DFT results

Crystal  Symmetry  Method  Mean atomic volume [Å^3/atom]  experiment
SmTe3  Cmcm  r²SCAN+D4  30.9  -
Mg2Rh  I4/mmm  r2SCAN  16.9  -
NaHf4N5  Immm  r2SCAN  11.7  -
LaBiOSe2  P4/nmm  optB86b-vdW  25.0  -
KNbO3  Pm-3m  r2SCAN  12.8  KNbO3 (P4mm): volume = 12.98 Å³/atom (diffraction)
Pr3Ni  Pnma  r2SCAN  29.6  -
Hf8SnTe7Se32  C2/m  vdW-DF-cx  25.9  -
MgZnTeSe  I212121  r²SCAN+rVV10  27.3  -
CaPd7Se16O40  P-1  HSE06+D3  14.5  -
Ba2SrSeO6  Fm-3m  r2SCAN  14.7  -
Ta2NbAu2  I4/mmm  r2SCAN  17.6  -
AlPO4  P21  r²SCAN+rVV10  14.6  AlPO4 (P3221): volume = 12.88 Å³/atom (298 K, diffraction)
Li2SmAu3  P63/mmc  r2SCAN  18.8  -
Ag2S  P212121  r²SCAN+rVV10  17.9  Ag2S (P21/c): volume = 18.93 Å³/atom (diffraction)
Na2TiF5  P21/c  r2SCAN  13.0  -
MgTi4N5  I4/m  r²SCANh  9.4  -